[r2SCAN+rVV10] CsSbO3 in R-3: theoretical electronic band gap = 3.34 eV
[HSE06+D3] P-Cu₂WS₄: theoretical electronic band gap = 2.10 eV; vs experiment: Cu2WS4 (I-42m): optical gap 2.1 eV (roughly, at an unstated temperature, by diffuse reflectance, on a powder)
[HSE06] tetragonal LiSrAsS₄ in I4̄: theoretical electronic band gap = 2.08 eV
[r2SCAN+rVV10] trigonal ZnGaTeI in P3̄m1: theoretical electronic band gap = 1.23 eV
[HSE06] cubic K₂ZrTeO₆ in Fm3̄m: theoretical electronic band gap = 4.23 eV
[HSE06] monoclinic Cs₂Cu(SH)S in P2₁/m: theoretical electronic band gap = 2.53 eV
[r2SCAN] orthorhombic Rb₂ZrO₃ in Cmcm: theoretical electronic band gap = 1.62 eV
[HSE06] orthorhombic CsCuThTe₃ in Cmcm: theoretical electronic band gap = 1.71 eV
[r2SCAN] hexagonal Zr₂AlN in P6₃/mmc: theoretical electronic band gap = 0.00 eV
[HSE06] tetragonal LiTaN₂ in I4₁/amd: theoretical electronic band gap = 0.86 eV
[HSE06] monoclinic Zn₃S₂Cl₂ in Cm: theoretical electronic band gap = 3.62 eV
[PBE] tetragonal ordered Ba₀.₂₅Ca₀.₇₅Au in P4/mmm: theoretical electronic band gap = 0.00 eV
[r2SCAN] tetragonal NbMoO₂(PO₄)₂ in P4: theoretical electronic band gap = 1.19 eV
[r2SCAN] ZnAl in P4/mmm: theoretical electronic band gap = 0.00 eV
[r2SCAN] NpAu2Cd2 in C2/m: theoretical electronic band gap = 0.00 eV
[HSE06] tetragonal Bi₂O₂Se in I4/mmm: theoretical electronic band gap = 1.14 eV